PbV2O6 (Pnma): theory against experiment

### Formation energy
| source | value | notes |
|---|---|---|
| r2SCAN | -2.294 eV/atom | calculated |
| measured | -1842 kJ/mol, or -2.121 eV/atom | formation enthalpy, room-temperature solution calorimetry |

### Density
| source | value | notes |
|---|---|---|
| PBEsol | 5.994 g/cm³ | calculated |
| r2SCAN | 5.89 g/cm³ | calculated |
| measured | 5.88 g/cm³ | - |

### Band gap
| source | value | notes |
|---|---|---|
| HSE06 | 3.37 eV | calculated |
| PBE | 1.98 eV | calculated |
| r2SCAN | 2.39 eV | calculated |
| PBEsol | 2.01 eV | calculated |
| GW (G₀W₀@HSE06) | 3.95 eV | calculated |
| measured | 2.6 eV | - |

### Bulk modulus
| source | value | notes |
|---|---|---|
| r2SCAN | 81.9 GPa | calculated |
| measured | 86.1 GPa | synchrotron powder X-ray diffraction under pressure in neon |